{"formula": "Ga5As4P", "sg": "Imm2", "xc": "PBEsol", "volume [Å3/atom]": 22.1}
{"formula": "BaSrAgBi", "sg": "F-43m", "xc": "MACE-MPA-0 (machine-learned potential)", "bulk elastic modulus [GPa]": 25}
{"formula": "SrMgPdGe2", "sg": "I-4m2", "xc": "HSE03", "elastic constant C33 [GPa]": 139.0, "elastic constant C44 [GPa]": 50.04, "Poisson's ratio (Voigt–Reuss–Hill average)": 0.240, "longitudinal sound velocity vl (polycrystalline) [km/s]": 4.698, "isotropic aggregate VS [km/s]": 2.749, "elastic Debye temperature θD [K]": 329.5}
{"formula": "LiScNiSn", "sg": "F-43m", "xc": "HSE06", "calculated Eg^dir [eV]": 1.145, "hole effective mass (harmonic mean over directions) [m_e]": 0.289}
{"formula": "Ru3Pd3Ge2Si", "sg": "Amm2", "xc": "r2SCAN", "volume [Å3/atom]": 14.4}
{"formula": "Ca2Cu2In", "sg": "Immm", "xc": "PET-MAD-S 1.6 (machine-learned potential)", "bulk elastic modulus [GPa]": 52}
{"formula": "Sr2ScNbO6", "sg": "C2/m", "xc": "MACE-MPA-0+D3(BJ) (machine-learned potential)", "lowest ω_opt(Γ) (< 0 if imaginary) [cm⁻¹]": 66.22}
{"formula": "antiperovskite Co3InN", "xc": "HSE06", "total magnetic moment per atom [μB per atom]": 0.63}
{"formula": "V4CP2N", "sg": "P-3m1", "xc": "HSE12", "electronic density of states near the Fermi level (within about 0.2 eV) [states/eV per atom]": 0.382}
{"formula": "InGaZnO4 (indium gallium zinc oxide)", "sg": "R3m", "case": "ε_[11-20] = -3%, uniaxial", "xc": "PBEsol", "remark": "doubtful", "static k value": 11.4}
{"formula": "PbScO2F", "sg": "P21/m", "xc": "HSE06", "isotropic aggregate VS [km/s]": 1.981, "elastic Debye temperature θD [K]": 258.7}
{"formula": "Cd4Zn3Se7", "sg": "R3m", "xc": "PBEsol", "bulk elastic modulus [GPa]": 56}
{"formula": "CaCu2Au3", "sg": "P6/mmm", "xc": "r2SCAN+SOC", "electronic density of states near the Fermi level (within about 0.2 eV) [states/eV per atom]": 0.392}
{"formula": "antiperovskite Sc3InN", "sg": "Pm-3m", "xc": "r2SCAN+rVV10", "electronic density of states near the Fermi level (within about 0.2 eV) [states/eV per atom]": 0.469}
{"formula": "CdSnO2", "sg": "I-42d", "case": "cell parameters taken from CdZnO2", "xc": "r2SCAN", "remark": "without LO-TO splitting", "highest Γ-point phonon frequency [cm⁻¹]": 497}
{"formula": "Hf2TaNbSi2", "sg": "Immm", "xc": "HSE06", "volume [Å3/atom]": 17.7}
{"formula": "Ta2Mo", "sg": "P-3m1", "xc": "SevenNet-l3i5 (machine-learned potential)", "bulk elastic modulus [GPa]": 220}
{"formula": "CrCo2Al", "sg": "Fm-3m", "case": "+1% biaxial strain in the (001) plane", "expt.": "unstrained CrCo2Al (L2_1, Fm-3m): band gap 0 eV (metallic, no gap)", "xc": "HSE06", "calculated Eg [eV]": 0.00}
{"formula": "Ba4PbTeSe4", "sg": "I4/m", "case": "cell parameters taken from Sr4PbTeSe4", "xc": "r2SCAN", "average nearest-neighbor distance [Å]": 3.120, "⟨d⟩ from the Ba site to its 6 NNs [Å]": 3.186}
{"formula": "Sr2PdPtH8", "sg": "C2/m", "xc": "r2SCAN", "electron effective mass m* [m_e]": 0.32}
{"formula": "AsP3Te6", "sg": "Pm", "xc": "rVV10", "remark": "doubtful: the cells may differ in a second way, such as a distortion that only some of them made, so their differences needn't come from the stated change", "volume [Å3/atom]": 28.7}
{"formula": "Pb3PO4F3", "sg": "P1", "xc": "SevenNet-0 (machine-learned potential)", "volume [Å3/atom]": 19.9}
{"formula": "chalcopyrite silver indium ditelluride", "expt.": "longitudinal speed of sound 3.125 km/s (polycrystal, 295 K, ultrasonic pulse-echo), transverse speed of sound 1.516 km/s (diamond-like, ceramic, ultrasonic resonance interference), Debye temperature 156 K (chalcopyrite, calorimetric, 0 K value, low-temperature specific heat)", "xc": "r2SCAN", "elastic constant C33 [GPa]": 53.30, "elastic constant C44 [GPa]": 20.12, "Poisson's ratio (Voigt–Reuss–Hill average)": 0.353, "longitudinal sound velocity vl (polycrystalline) [km/s]": 3.290, "isotropic aggregate VS [km/s]": 1.567, "elastic Debye temperature θD [K]": 161.9}
{"formula": "wurtzite InN", "sg": "P63mc", "case": "+1.5% shear strain between [1-100] and [0001]", "xc": "LDA", "lowest ω_opt(Γ) (< 0 if imaginary) [cm⁻¹]": 85.24}
{"formula": "GaO (gallium(II) oxide)", "sg": "Immm", "xc": "SevenNet-l3i5 (machine-learned potential)", "formation energy [eV atom⁻¹]": -1.40}
{"formula": "Co2NiAl", "sg": "P4/mmm", "case": "-1% uniaxial strain along [110]", "xc": "PBEsol+DMFT", "largest long-lived d-shell local moment in the paramagnetic state [μ_B]": 0.824, "maximum short-time (τ = 0) d-shell moment [μ_B]": 1.577, "QP mass enhancement": 2.256}
{"formula": "IrWO4", "sg": "I41md", "xc": "TM", "remark": "doubtful", "formation energy [eV atom⁻¹]": -1.31}
{"formula": "Sc2MgO4", "sg": "R3m", "xc": "r2SCAN", "electron effective mass m* [m_e]": 0.81}
{"formula": "Si3P4", "sg": "P63/m", "xc": "r2SCAN+SOC", "formation energy [eV atom⁻¹]": 0.05}
{"formula": "Ba2SrCu6Ga3", "sg": "C2/m", "xc": "LDA", "remark": "doubtful: it includes the strain energy of another functional's geometry", "formation energy [eV atom⁻¹]": -0.21}
{"formula": "Li2SiS3", "sg": "Cmc21", "xc": "WC", "volume [Å3/atom]": 19.6}
{"formula": "TiRhAg2Al8", "sg": "P422", "xc": "optB88-vdW", "formation energy [eV atom⁻¹]": -0.19}